DFT results

DFT (r2SCAN) predicts that Li [Im-3m] (started as I-43d) has a bulk modulus K of 13 GPa. When it is measured, the bulk modulus is 12 GPa (bcc).
DFT (PBE) predicts that Na3RbF4 [Cmmm] has a bulk modulus K of 37 GPa.
PET-OMAD-S (machine-learned potential) predicts that In2Au3Sb [C2/m] has a bulk modulus K of 80 GPa.
MACE-MPA-0 (machine-learned potential) predicts that GaP [F-43m] (on the lattice of GaAs) has a bulk modulus K of 42 GPa. Measurements on unstrained GaP (F-43m) find a bulk modulus of 88.7 GPa.
DFT (PBE) predicts that NaSbS2 [R-3m] has a bulk modulus K of 43 GPa.
DFT (PBE) predicts that GeW2 [I4/mmm] has a bulk modulus K of 229 GPa.
PET-OMat-S (machine-learned potential) gives WVSi4 [Amm2] a bulk modulus K of 182 GPa.
DFT (PBEsol) predicts that Na3As [P63/mmc] has a bulk modulus K of 24 GPa. In the lab, it shows a bulk modulus of 24.5 GPa (α).
MACE-MPA-0 (machine-learned potential) predicts that SnCa3O [Pm-3m] (on the lattice of Sr3SnO) has a bulk modulus K of 24 GPa.
DFT (PBE) gives ferroelectric NbLiO3 a bulk modulus K of 104 GPa. In the lab, NbLiO3 (R3c) shows a bulk modulus of 112 GPa.
PET-OMat-S (machine-learned potential) gives Co3PdSi4 [Pm] a bulk modulus K of 175 GPa.
MACE-MPA-0 (machine-learned potential) gives K2SnO2 [Immm] a bulk modulus K of 28 GPa.
PET-OMat-S (machine-learned potential) predicts that TaVN2 [P3m1] has a bulk modulus K of 222 GPa.
MACE-MPA-0 (machine-learned potential) gives Ni4CoSi10 [R-3m] a bulk modulus K of 173 GPa.
DFT (PBE) gives L12 Ag3Mg [Pm-3m] a bulk modulus K of 78 GPa.
PET-OMat-S (machine-learned potential) gives GaInAg2Te4 [Ama2] a bulk modulus K of 36 GPa.